First-principles data

Q: What does LDA (VWN) give for 2H-CuAlO2 [P63/mmc] (-3.6% biaxial strain in the (11-20) plane, other dimensions held)?
A: The theoretical smallest direct gap is 2.433 eV.

Q: What does DD-PBE0 give for TaLiF6 [Fm-3m]?
A: The theoretical smallest direct gap is 12.52 eV.

Q: What does HSE06 give for GaAlB2N4 [R3m] (-1% biaxial strain in the (0001) plane)?
A: The theoretical smallest direct gap is 4.980 eV.

Q: What does HSE06 give for HfTiRuPtSb2 [Cc] (+1.6% uniaxial strain along [010])?
A: The theoretical smallest direct gap is 1.632 eV.

Task: estimate the HSE06 result for InBN2 [P-4m2] (biaxial ε_∥ = -1.5%, (110) plane).
Answer: theoretical smallest direct gap 2.053 eV

Task: estimate the mTASK result for PbCaO2S [P4mm].
Answer: theoretical smallest direct gap 0.373 eV

Task: estimate the WC result for Al2S2Te [I4_1md].
Answer: theoretical smallest direct gap 2.558 eV

Q: What does HSE06 give for PbBr3 [C2/m] (+1.12% shear strain between [100] and [010])?
A: The theoretical smallest direct gap is 2.907 eV.

Task: estimate the LMBJ result for TlSbTeO6 [P312] (biaxial ε_∥ = -2%, (0001) plane).
Answer: theoretical smallest direct gap 3.435 eV

Task: estimate the HISS result for In4Al3As2Sb5 [R3m] (+1% uniaxial strain along [0001]).
Answer: theoretical smallest direct gap 0.438 eV, energy relative to the unstrained cell 0.967 meV/atom and uniaxial stress, positive in tension 1.025 GPa

Q: What does SG4 give for AlYSi2O7 [C2]?
A: The theoretical smallest direct gap is 4.890 eV.

Q: What does HSE06 give for AgScO2 [P6_3/mmc] (16 GPa)?
A: The theoretical smallest direct gap is 4.038 eV.

Task: estimate the WC result for ZrZnN2 [I-42d].
Answer: theoretical smallest direct gap 2.339 eV

Task: estimate the PBEsol result for ordered Mg0.25Zn0.75S0.5Te0.5 [C2] (+0.8% uniaxial deformation along [100]).
Answer: theoretical smallest direct gap 1.641 eV

Task: estimate the HSE06 result for vacancy-ordered double perovskite ZrCs2Br6 [Fm-3m].
Answer: theoretical smallest direct gap 4.046 eV
When ZrCs2Br6 (Fm-3m) is measured, the optical gap is 3.76 eV (nanostructure, UV-visible absorption onset).

Task: estimate the GW (G₀W₀@r2SCAN) result for ZrCaH6 [Fm-3m].
Answer: theoretical smallest direct gap 5.394 eV